DFT results

crystal & space group & lab value & method & volume [Å³/atom] \\
\hline
Li2Ni4Al3Sn & R3m & - & r2SCAN meta-GGA & 12.6 \\
Ca3AlAs3 & Pnma & - & r2SCAN meta-GGA & 24.6 \\
Li3Hf4As5 & P-3m1 & - & r2SCAN meta-GGA & 17.4 \\
Ba5Mn2O7 & P-1 & - & r2SCAN+U & 18.5 \\
Y(CN2)I & Pmmn & - & r2SCAN+rVV10 & 21.8 \\
YbBi2Te4 & R-3m & - & r2SCAN+rVV10 & 34.1 \\
TlY2Cl7 & Cm & - & HSE06 hybrid DFT & 30.3 \\
Co2CrI6 & Pnnm & - & r2SCAN+U+rVV10 & 31.9 \\
RbPbY4Te4 & R-3m & - & r2SCAN meta-GGA & 33.0 \\
Li5Nd4C & I4mm & - & r2SCAN+rVV10 & 25.5 \\
Sc2NiPd & Fm-3m & - & DFT (PBE) & 17.1 \\
MgAu2Ga & P63/mmc & volume = 17.91 Å³/atom (297 K, diffraction) & r2SCAN meta-GGA & 18.1 \\
SrPdO3 & Pm-3m & - & r2SCAN meta-GGA & 12.5 \\
Fe(CN)2 & P-31m & - & r2SCAN meta-GGA & 12.8 \\
Ba2CeTiO6 & Fm-3m & - & r2SCAN meta-GGA & 14.9 \\
MnNi2P & Cmcm & - & r2SCAN+rVV10 & 11.7 \\